Calculated properties

formula & symmetry & case & functional & remark & result & experimental value \\
\hline
Y2Ir2Co & Immm & at 5 GPa & PBEsol & - & net magnetic moment μ 0.2 Bohr magnetons per atom & - \\
Ta2Cr3 & I4/mmm & - & LAK & doubtful: it includes the strain energy of another functional's geometry & formation energy from the elements 0.3 eV/atom & - \\
Pt2Pd3Si4 & P3m1 & at 10 GPa & LDA & - & D(E) averaged from about 0.2 eV below to about 0.2 eV above EF 0.348 states/eV per atom & - \\
WMo11 & Immm & - & r2SCAN & - & D(E) averaged from about 0.4 eV below to about 0.4 eV above EF 0.578 states/eV per atom & - \\
K2AlF6 & P-3m1 & at 5 GPa & SevenNet-0 (machine-learned potential) & - & cell volume per atom 13 Å³ per atom & - \\
ScInBr6 & Fm-3m & - & HSE06 & - & cell volume per atom 38 Å³ per atom & - \\
NiNb2O6 & P42/mnm & - & PBEsol+DMFT & - & largest paramagnetic-state d-shell local moment at long times 1.848 μ_B; largest instantaneous d-electron local moment 1.895 μ_B & - \\
PuOs2Sn2 & I4/mmm & - & HSE06 & doubtful: it relaxed to a cell whose proportions differ from the given one's by over 8% & cell volume per atom 22 Å³ per atom & - \\
La4Ta2O11 & P-1 & - & SevenNet-l3i5 (machine-learned potential) & - & GH 58.67 GPa; Hill-averaged Young's modulus 152.9 GPa; Poisson's ratio νH in the Hill approximation 0.303; vL (polycrystal) 5.352 km/s; S-wave velocity of the polycrystalline material 2.846 km/s; Debye temperature ΘD from the average sound velocity 386.1 K & - \\
La2CdZnP2O2 & P-4m2 & - & PBEsol & - & formation energy from the elements -1.9 eV/atom & - \\
PdPt2Al & P4/mmm & - & EAM (force field) & - & lowest optical-branch frequency at the BZ center (negative for an imaginary mode) 95.92 cm-1 & - \\
Sr2PtLi & R3m & - & PBEsol & doubtful & Fermi velocity averaged over the Fermi surface 4.083 10⁵ m/s & - \\
MnNi5Al & P4/mmm & - & HSE06 & not the ground state; doubtful: it relaxed to a cell whose proportions differ from the given one's by over 8% & D(E) averaged from about 0.4 eV below to about 0.4 eV above EF 0.386 states/eV per atom; spin polarization ratio near the Fermi energy -40.16 %; maximum local spin moment 4.271 μ_B & - \\
V3Pd2Pt & P4/mmm & - & r2SCAN & - & elastic stiffness c44 139.5 GPa; Poisson's ratio νH in the Hill approximation 0.283; vL (polycrystal) 5.880 km/s; S-wave velocity of the polycrystalline material 3.233 km/s; Debye temperature ΘD from the average sound velocity 446.0 K & - \\
C10H4N2S2 & P2_1/c & - & r2SCAN+D3(BJ) & - & lattice parameter a 3.819 Å; lattice constant b 9.754 Å; c 11.77 Å; mass density 1.639 g/cm3; average distance from each atom to its closest neighbor 1.238 Å; lattice angle β of the conventional cell 92.36 ° & a = 3.908, b = 9.883, c = 12.009 Å (single crystal, 293 K, single-crystal X-ray diffraction, on the paper's own axes) \\
NbCrP & P-62m & - & HSE06 & - & D(E) averaged from about 0.2 eV below to about 0.2 eV above EF 0.371 states/eV per atom; maximum local spin moment 0.000 μ_B & - \\
NaSnCl3 & Cm & - & PBEsol & - & compression modulus 15 GPa & - \\
Y4SnPTe2 & Imma & C2/m-ordered, unlike-pair fraction 62% & r2SCAN & - & mass density 5.607 g/cm3; average distance from each atom to its closest neighbor 3.009 Å; lattice parameter a 8.600 Å; lattice constant b 12.18 Å; c 8.603 Å & - \\
Nb2MoO8 & Cmm2 & - & PET-MAD-S 1.6 (machine-learned potential) & without LO-TO splitting & highest Γ-point phonon frequency 884 cm-1 & - \\
MnPt3 & P6_3/mmc & - & PET-OMat-S (machine-learned potential) & - & formation energy from the elements -0.3 eV/atom & - \\
MgHg5S2Te4 & P3m1 & (0001) biaxial strain, ε = +2.4% & PBEsol+D3 & - & cell volume per atom 30 Å³ per atom & - \\
Ti3Te & Pm-3n & - & r2SCAN+SOC & - & cell volume per atom 17 Å³ per atom & - \\
mawsonite Cu6Fe2SnS8 & - & - & HSE06 & not the ground state & maximum local spin moment 3.566 μ_B & - \\
Ba2CoPtN & P4/mmm & - & PBEsol & not the ground state; doubtful & formation energy from the elements -0.5 eV/atom & - \\